Calculated properties

crystal, symmetry, case, theory, remark, result, measured
Bi2Ti4O11 (bismuth titanium oxide), C2/m, -1% biaxial strain parallel to (001), HSE06 hybrid DFT, without LO-TO splitting, highest Γ-point phonon frequency 921 1/cm, -
SrSc2O4 (strontium scandium oxide), Ama2, -, r2SCAN+rVV10, -, ΔHf -3.4 eV atom⁻¹, -
ScAsO3, R3m, on the lattice of YAsO3, r2SCAN+D3(BJ)-ATM, without LO-TO splitting, highest Γ-point phonon frequency 662 1/cm, -
Ni3Si2 (nickel silicide), R-3m, -, r2SCAN+rVV10, -, theoretical energy band gap 0.0 eV, -
vacancy-ordered double perovskite PdRb2Cl6, -, -, SevenNet-l3i5+D3(BJ) (machine-learned potential), -, atomic volume 27 A^3/atom, volume 27.69 Å³/atom (diffraction)
PtTe (platinum telluride), R-3m, +1.6% biaxial strain parallel to (0001), rVV10, -, softest optical mode frequency at q = 0 (negative if unstable) 77.41 1/cm, -
Pt2S2SeTe, P3m1, -, rev-vdW-DF2, -, atomic volume 21 A^3/atom, -
KInTe2 (potassium indium telluride), I4/mcm, constrained to the TlInTe2 lattice, HSE06 hybrid DFT, -, theoretical minimum direct energy gap 1.964 eV, -
Mg4Pt2SnGe (magnesium platinum tin germanide), P-6m2, -, PET-MAD-S 1.6 (machine-learned potential), -, ΔHf -0.6 eV atom⁻¹, -
GaIn2TeSe2, P3m1, +0.8% uniaxial deformation along [11-20], rVV10, -, softest optical mode frequency at q = 0 (negative if unstable) 14.19 1/cm, -
LaNiGe, I41md, -, DFT (PBEsol), without LO-TO splitting, highest Γ-point phonon frequency 248 1/cm, -
Ba2PBr, R-3m, constrained to the Ba2PCl lattice, DFT (PBEsol), -, average nearest-neighbour interatomic distance 3.187 Å; ⟨d⟩ from the Br site to its 6 NNs 3.377 Å, -
W-Ru-Co compound W6RuCo, Pm-3, -, r2SCAN+rVV10, -, electronic density of states near the Fermi level (within about 0.2 eV) 1.035 states/eV per atom, -
In3N2As, Cm, -, PET-OMat-S (machine-learned potential), -, atomic volume 20 A^3/atom, -
Zn3Cd2Se4Te, Imm2, -, DFT (PBEsol), -, G_Hill 21.11 GPa; Young's modulus (Voigt–Reuss–Hill average) 56.28 GPa; Poisson's ratio (Voigt–Reuss–Hill average) 0.333; polycrystalline P-wave velocity 3.882 km/s; polycrystalline transverse sound velocity 1.942 km/s, -
GaTi4N2S, P-6m2, -, TM, -, atomic volume 12 A^3/atom, -